According to HSE06@PBE, boron orthophosphate (I222) (+1.5% uniaxial strain along [100]) has a theoretical smallest direct gap of 8.127 eV.
At the Stillinger-Weber (force field) level, Cd₅Hg₂SeTe₆ (Imm2) (+3% biaxial strain in the (001) plane, other dimensions held) shows an energy relative to the unstrained cell of 17.18 meV/atom and a mean in-plane stress, positive in tension of 2.644 GPa.
At the DFT-PBEsol level, La₅LuO₉ (Cm) shows a volume of 15.5 Å³/atom.
According to PET-OMAD-S (machine-learned potential), In₂Ga₂PSb₃ (R3m) has an elastic constant C44 of 19.16 GPa, a Poisson's ratio (Hill average) of 0.306, a Vickers hardness (empirical estimate) of 3.167 GPa, a longitudinal speed of sound in a polycrystal of 3.720 km/s, a transverse speed of sound in a polycrystal of 1.965 km/s and an elastic Debye temperature of 212.3 K.
At the RPBE level, TaCoRe (P3m1) shows a density of states within about 0.2 eV of the Fermi level of 0.951 states/eV per atom, a mean Fermi velocity of 3.311 10⁵ m/s, a spin polarisation near the Fermi level of -51.74 % and a largest spin moment on one atom of 1.738 μB.
At the DFT (LDA) level, TiSiP₂I₂ (Pm) (at 2 GPa) shows a density of states within about 0.2 eV of the Fermi level of 0.327 states/eV per atom.
According to EAM (force field), AgMo₃ (R-3m) has a Poisson's ratio (Hill average) of 0.312, a longitudinal speed of sound in a polycrystal of 5.732 km/s, a transverse speed of sound in a polycrystal of 2.994 km/s and an elastic Debye temperature of 392.9 K.
When unstrained AlN (P63mc) is measured, the volume is 10.43 Å³/atom (diffraction). According to DFT-r2SCAN, B1 aluminium nitride (-1.5% biaxial strain in the (110) plane) has a volume of 8.1 Å³/atom.
At the Buckingham (force field) level, anatase titanium(IV) oxide (-2.25% uniaxial strain along [001]) shows a lowest optical phonon at the zone centre (negative if imaginary) of 229.6 cm⁻¹.
According to DFT-PBE, a sheet of GeInSbTe4 (remark: doubtful) has a work function of 4.34 eV.
Measurements on HfO2 (P21/c) find a volume of 11.53 Å³/atom (diffraction). At the DFT-PBE level, anatase HfO2 (I41/amd) shows a volume of 14.0 Å³/atom.
Experiment gives ZrSiO4 (I41/amd) a volume of 10.99 Å³/atom (diffraction). According to MACE-MPA-0 (machine-learned potential), zirconium(IV) silicate (Cmc2₁) has a volume of 24.2 Å³/atom.
Experimentally, Al2SiO5 (phase not stated) has a formation enthalpy of -619.5 kcal/mol, or -3.358 eV/atom (298 K). According to DFT-r2SCAN, Al₂SiO₅ (C2/c) (remark: doubtful: it includes the strain energy of another functional's geometry) has a formation energy of -3.17 eV/atom.
Experiment gives Si0.5Ge0.5 (alloy, amorphous) an optical gap of 1.45 eV (film, hydrogenated a-Si,Ge:H, about 50 at.% Ge, glow discharge, Tauc plot). At the DFT-HSE06 level, SiGe (P6₃mc) (on the lattice of SiSn) shows a theoretical band gap of 0.00 eV.
At the rSCAN level, Pb₂TiNbO₆ (P4/mmm) shows a density of states within about 0.2 eV of the Fermi level of 0.234 states/eV per atom.
As measured, SnO2 (P42/mnm) has a band gap of 3.6 eV (n-type). At the GW (G₀W₀@PBE) level, rutile SnO2 (P42/mnm) shows a theoretical band gap of 2.00 eV.
According to DFT-PBEsol, Hf₂ZrSnO₈ (P1) (+2.4% uniaxial strain along [001]) has a longest distance from Zr to its first shell of neighbours of 2.363 Å and a mean transverse strain of -0.644 %.
According to PET-OMat-S (machine-learned potential), WMo (Cmmm) (+2% biaxial strain in the (010) plane, other dimensions held) has an energy relative to the unstrained cell of 23.47 meV/atom and a mean in-plane stress, positive in tension of 11.20 GPa.
At the DFT-PBEsol level, InCu₂GaO₄ (P-3m1) shows a theoretical band gap of 0.46 eV.
At the MACE-MPA-0 (machine-learned potential) level, SnSi₃O₈ (Immm) (+3% biaxial strain in the (010) plane) shows an energy relative to the unstrained cell of 29.20 meV/atom and a mean in-plane stress, positive in tension of 15.87 GPa.
According to GFN1-xTB (tight binding), Ga₄P₃As (Amm2) has a volume of 22.8 Å³/atom.
According to HSE06+D4, dilithium sulfide (P6₃/mmc) has a theoretical smallest direct gap of 4.628 eV.
At the DFT-PBEsol level, SnGe₃ (P-3m1) (+1.5% biaxial strain in the (0001) plane) shows a volume of 26.3 Å³/atom.
According to DFT-PBE, In₃Ga₅N₄As₄ (P3m1) (-1.5% uniaxial strain along [1-100]) has a mean transverse strain of 0.444 %.
At the MEAM (force field) level, hcp iridium (at 10 GPa) shows a lowest optical phonon at the zone centre (negative if imaginary) of 149.1 cm⁻¹.
According to MACE-MPA-0 (machine-learned potential), Mg₃Zr₂O₇ (I4/mmm) has a lowest optical phonon at the zone centre (negative if imaginary) of -238.8 cm⁻¹.
At the DFT-PBEsol level, germanium(II) sulfide (R3m) (remark: doubtful) shows a lattice constant c of 9.398 Å and a longest distance from S to its first shell of neighbours of 2.797 Å.
According to DFT (LDA), In₃GaAs₂Bi₂ (R3m) has a formation energy of -0.05 eV/atom.
At the PBEsol+U level, SrEuMg4Sb4 (P2/m) shows a hole mass (harmonic mean over directions) of 0.198 m_e and a largest spin moment on one atom of 6.752 μB.
At the PBE+U level, sodium hexafluorocobaltate (P2₁/c) shows a net magnetic moment of 0.40 μB/atom.
According to DFT-PBEsol, Hf2CN (Fd-3m) has a density of states within about 0.4 eV of the Fermi level of 0.222 states/eV per atom and an energy relative to the R-3m order of 0.226 meV/atom.
At the DFT-PBEsol level, GdCo₃B₂ (P6/mmm) (+1.5% uniaxial strain along [0001]) (remark: doubtful) shows an energy relative to the unstrained cell of 1.758 meV/atom.